First-principles data

Formula & Space group & Case & Functional & Remark & Result & lab value \\
\hline
C$_{6}$H$_{14}$O$_{5}$ & #5 & at 6 GPa & rVV10 & - & atomic volume 6 A^3/atom & C6H14O5 (C2) at ambient pressure: volume 7.92 Å³/atom (296 K, diffraction) \\
LaFeO3 & R-3c & - & HSE06 & doubtful: it includes the strain energy of another functional's geometry & ΔH$_{f}$ -2.7 eV/atom & LaFeO3 (Pnma): formation enthalpy -1374 kJ/mol, or -2.848 eV/atom (298 K) \\
ordered LiGaS$_{1.5}$Te$_{0.5}$ & #5 & - & PBEsol & - & atomic volume 22 A^3/atom & - \\
HgSnZn$_{2}$Te$_{4}$ & #12 & - & PBEsol & - & ΔH$_{f}$ -0.2 eV/atom & - \\